First-principles data

With PBEsol, we obtain for SnSiGe2 (R3m) (-3% biaxial strain in the (0001) plane) a cell parameter a of 3.994 Å, a unit-cell parameter c of 41.13 Å, a density ρ of 5.121 g/cm3, an average nearest-neighbor distance ⟨dNN⟩ of 2.454 Å, a shortest Si–neighbor distance in the first coordination shell of 2.381 Å and a longest Si–X distance (X = first-shell neighbor) of 2.430 Å.
With PBEsol, we obtain for GaAlNP (P3m1, no. 156) (+1.2% uniaxial strain along [11-20]) a cell parameter a of 3.499 Å, a unit-cell parameter c of 5.806 Å, a density ρ of 3.791 g/cm3, an average nearest-neighbor distance ⟨dNN⟩ of 2.033 Å, a shortest Ga–neighbor distance in the first coordination shell of 2.087 Å and a longest Ga–X distance (X = first-shell neighbor) of 2.339 Å.
Calculations on Cu₆SbAsSe₈ (Amm2, no. 38) (-0.75% biaxial strain in the (001) plane) with r2SCAN yield a cell parameter a of 7.871 Å, a unit-cell parameter b of 7.883 Å, a unit-cell parameter c of 11.30 Å, a density ρ of 5.728 g/cm3, an average nearest-neighbor distance ⟨dNN⟩ of 2.404 Å and a shortest As–neighbor distance in the first coordination shell of 2.474 Å.
Calculations on CdHgTe2 (P3m1) (+2% biaxial strain in the (0001) plane) with PBEsol yield a cell parameter a of 4.677 Å, a unit-cell parameter c of 7.402 Å, a density ρ of 6.729 g/cm3, an average nearest-neighbor distance ⟨dNN⟩ of 2.828 Å, a shortest Hg–neighbor distance in the first coordination shell of 2.837 Å and a longest Hg–X distance (X = first-shell neighbor) of 2.843 Å.
With r2SCAN, we obtain for HfWTi₂O₈ (Imm2, no. 44) (-2.4% uniaxial strain along [010]) a cell parameter a of 6.574 Å, a unit-cell parameter b of 6.516 Å, a unit-cell parameter c of 6.197 Å, a density ρ of 7.332 g/cm3, an average nearest-neighbor distance ⟨dNN⟩ of 1.973 Å and a shortest Ti–neighbor distance in the first coordination shell of 1.962 Å.
Calculations on Mg2CdHg2Te5 (I-4m2) (-1.5% biaxial strain in the (110) plane) with LDA yield a cell parameter a of 4.574 Å, a unit-cell parameter c of 31.30 Å, a density ρ of 6.089 g/cm3, an average nearest-neighbor distance ⟨dNN⟩ of 2.765 Å, a shortest Hg–neighbor distance in the first coordination shell of 2.787 Å and a longest Hg–X distance (X = first-shell neighbor) of 2.790 Å.
Calculations on LuAlHfO₅ (Amm2, no. 38) (at 2 GPa) with r2SCAN yield a cell parameter a of 10.39 Å, a unit-cell parameter b of 3.835 Å, a unit-cell parameter c of 10.30 Å, a density ρ of 7.455 g/cm3, an average nearest-neighbor distance ⟨dNN⟩ of 1.970 Å and a shortest O–neighbor distance in the first coordination shell of 1.840 Å.
Calculations on CaMn2Pb2 (I4/mmm) (spins ferromagnetic) with PBE yield a cell parameter a of 4.516 Å, a unit-cell parameter c of 12.49 Å, a density ρ of 7.358 g/cm3 and an average nearest-neighbor distance ⟨dNN⟩ of 2.915 Å.
With PBE, we obtain for TaNbCN (P6̄, no. 174) (+1.5% biaxial strain in the (11-20) plane) a cell parameter a of 5.322 Å, a unit-cell parameter c of 6.009 Å, a density ρ of 10.27 g/cm3, an average nearest-neighbor distance ⟨dNN⟩ of 2.112 Å, a shortest N–neighbor distance in the first coordination shell of 2.028 Å and a longest N–X distance (X = first-shell neighbor) of 2.266 Å.
With PBEsol, we obtain for Nb₂ZrMoO₈ (Pmm2, no. 25) a cell parameter a of 3.520 Å, a unit-cell parameter b of 3.521 Å, a unit-cell parameter c of 9.883 Å, a density ρ of 6.791 g/cm3, an average nearest-neighbor distance ⟨dNN⟩ of 2.081 Å and a shortest O–neighbor distance in the first coordination shell of 2.052 Å.
Calculations on Hf₂ZrS₅Te (P3m1, no. 156) (+1.6% biaxial strain in the (0001) plane) with PBE+D3(BJ) yield a cell parameter a of 3.698 Å, a unit-cell parameter c of 17.61 Å, a density ρ of 5.859 g/cm3, an average nearest-neighbor distance ⟨dNN⟩ of 2.589 Å, a shortest S–neighbor distance in the first coordination shell of 2.515 Å and a longest S–X distance (X = first-shell neighbor) of 2.579 Å.
Calculations on SbSBr (Pnma, no. 62) (-1% biaxial strain in the (010) plane) with PBE+D3(BJ) yield a cell parameter a of 8.099 Å, a unit-cell parameter b of 3.949 Å, a unit-cell parameter c of 9.627 Å, a density ρ of 5.042 g/cm3, an average nearest-neighbor distance ⟨dNN⟩ of 2.656 Å and a shortest Sb–neighbor distance in the first coordination shell of 2.512 Å. When SbSBr (Pnma) is measured, a = 8.26, b = 3.97, c = 9.79 Å (diffraction, on the paper's own axes). When unstrained SbSBr (Pnma) is measured, the density is 4.94 g/cm³ (298 K, X-ray).
With r2SCAN, we obtain for Ge₃Si₃N₈ (Cc, no. 9) (at 20 GPa) a cell parameter a of 7.772 Å, a unit-cell parameter b of 13.42 Å, a unit-cell parameter c of 5.619 Å, a density ρ of 4.694 g/cm3, an average nearest-neighbor distance ⟨dNN⟩ of 1.710 Å and a shortest Si–neighbor distance in the first coordination shell of 1.676 Å.
Calculations on HfWO₅ (C2, no. 5) (at 8 GPa) with PBEsol yield a cell parameter a of 12.71 Å, a unit-cell parameter b of 4.772 Å, a unit-cell parameter c of 5.471 Å, a density ρ of 9.176 g/cm3, an average nearest-neighbor distance ⟨dNN⟩ of 1.886 Å and an average distance from the W site to its 6 nearest neighbors of 1.928 Å.
Calculations on Al₃V₃N₈ (Pm, no. 6) (+1% biaxial strain in the (100) plane) with PBEsol yield a cell parameter a of 7.455 Å, a unit-cell parameter b of 3.207 Å, a unit-cell parameter c of 7.869 Å, a density ρ of 3.456 g/cm3, an average nearest-neighbor distance ⟨dNN⟩ of 1.806 Å and a shortest V–neighbor distance in the first coordination shell of 1.712 Å.
With PBEsol, we obtain for SnAsGe₂ (Pmm2, no. 25) a cell parameter a of 5.361 Å, a unit-cell parameter b of 5.383 Å, a unit-cell parameter c of 2.887 Å, a density ρ of 6.755 g/cm3, an average nearest-neighbor distance ⟨dNN⟩ of 2.756 Å and a shortest Ge–neighbor distance in the first coordination shell of 2.733 Å.